{"formula": "tetrataenite (NiFe)", "xc": "EAM (force field)", "total-energy difference E − E_C2/m [meV/atom]": -1.23}
{"formula": "yttrium scandium arsenide (YSc₂As₃)", "sg": "P4/mmm, no. 123", "xc": "DFT (r2SCAN)", "V/N [Å^3/atom]": 22.1}
{"formula": "Hf₃Se₅Te", "case": "two-dimensional structure, in-plane strain: -1.2%, biaxial", "xc": "DFT (PBE)", "E_strain [meV/atom]": 3.197, "average in-plane stress (tensile positive) [N/m]": -0.922}
{"formula": "strontium aluminum tin oxide (SrAl₂SnO₆)", "sg": "I4̄2m, no. 121", "xc": "HSEsol", "theoretical minimum direct band gap [eV]": 2.378}
{"formula": "NaLaHfSnO₆", "sg": "I4̄, no. 82", "case": "-0.8% uniaxial deformation along [110]", "xc": "PET-OMAD-S (machine-learned potential)", "E_strain [meV/atom]": 0.480, "σ_uniaxial (tensile > 0) [GPa]": -1.705}
{"formula": "ordered Sn₀.₇₅Si₀.₂₅O₂", "sg": "R3̄, no. 148", "xc": "DFT (PBE)", "mass density [g/cc]": 6.789, "average distance from each atom to its closest neighbor [Å]": 1.922, "unit-cell edge length a [Å]": 6.977, "unit-cell parameter c [Å]": 8.916, "mean distance d_avg of the 6 nearest atoms from the Si site [Å]": 1.849}
{"formula": "TiSiO₄ (titanium orthosilicate)", "sg": "Cmmm, no. 65", "case": "(001) biaxial strain, ε = +1.6%", "xc": "DFT (PBE)", "theoretical band-gap energy [eV]": 1.11}
{"formula": "rock-salt sodium bromide", "sg": "Fm3̄m, no. 225", "case": "+2% uniaxial deformation along [001]", "xc": "DFT (PBE)", "V/N [Å^3/atom]": 27.6, "measured": "unstrained NaBr (Fm-3m): volume 26.65 Å³/atom (305 K, diffraction)"}
{"formula": "titanium molybdenum selenide (TiMoSe₄)", "case": "two-dimensional structure, cell parameters taken from WMoSe₄", "xc": "DFT (PBE)", "density of states N(E) averaged over approximately E_F ± 0.2 eV [states/eV per atom]": 0.550}
{"formula": "titanium vanadium silicide (TiVSi₄)", "sg": "F222, no. 22", "xc": "PET-OMat-S (machine-learned potential)", "incompressibility [GPa]": 157}
{"formula": "gadolinium titanium antimonide (GdTiSb₃)", "sg": "Pbcm, no. 57", "xc": "PBE+U", "heat of formation [eV/atom]": -0.67}
{"formula": "Sr2ScNbO6", "sg": "P4/mmm", "xc": "DFT (PBE)", "remark": "doubtful: it includes the strain energy of another functional's geometry", "total energy with respect to the Amm2-ordered phase [meV/atom]": 4.809}
{"formula": "half-Heusler copper manganese antimonide", "xc": "optB86b-vdW", "remark": "not the ground state", "magnetic moment per atom [μB per atom]": 1.42}
{"formula": "antiperovskite Ca₃NSb", "case": "cell parameters taken from Ca₃NBi", "xc": "DFT (PBEsol)", "average distance from each atom to its closest neighbor [Å]": 2.626, "mean distance d_avg of the 12 nearest atoms from the Sb site [Å]": 3.429}
{"formula": "MnNiP₂O₈", "sg": "P2₁/m, no. 11", "xc": "PBE+U", "magnetic moment per atom [μB per atom]": 0.42}
{"formula": "Ir-Al compound IrAl₂", "sg": "P4/mmm, no. 123", "xc": "DFT (r2SCAN)", "remark": "without LO-TO splitting", "highest-frequency Γ mode without LO–TO splitting [cm⁻¹]": 380}
{"formula": "ordered Hf₀.₇₅Ti₀.₂₅B", "sg": "Cmmm, no. 65", "case": "pressure: 9 GPa", "xc": "DFT (PBE)", "theoretical band-gap energy [eV]": 0.00}
{"formula": "ordered In₀.₅Ga₀.₅Se", "sg": "R3m, no. 160", "xc": "SevenNet-0+D3(BJ) (machine-learned potential)", "incompressibility [GPa]": 31}
{"formula": "CuAu-ordered Ga2AsSb", "sg": "P-4m2", "xc": "optB88-vdW", "incompressibility [GPa]": 51}
{"formula": "strontium nickel oxide (Sr₃Ni₂O₅)", "sg": "Immm, no. 71", "case": "(100) biaxial strain, ε = -1.2%", "xc": "DFT (PBE)", "remark": "doubtful", "density of states N(E) averaged over approximately E_F ± 0.2 eV [states/eV per atom]": 0.419, "near-E_F spin polarization [%]": -49.68}
{"formula": "ruthenium cobalt nickel silicide (RuCo₂NiSi₈)", "sg": "P2/m, no. 10", "xc": "SevenNet-l3i5 (machine-learned potential)", "incompressibility [GPa]": 162}
{"formula": "tin vanadium germanide (SnV₃Ge₄)", "sg": "P4̄3m, no. 215", "xc": "DFT (r2SCAN)", "magnetic moment per atom [μB per atom]": 0.37}
{"formula": "HfMoCN", "sg": "P6̄, no. 174", "case": "pressure: 8 GPa", "xc": "DFT (PBEsol)", "density of states N(E) averaged over approximately E_F ± 0.4 eV [states/eV per atom]": 0.308}
{"formula": "ZrTaCN", "sg": "P4/mmm, no. 123", "xc": "optB88-vdW", "V/N [Å^3/atom]": 11.7}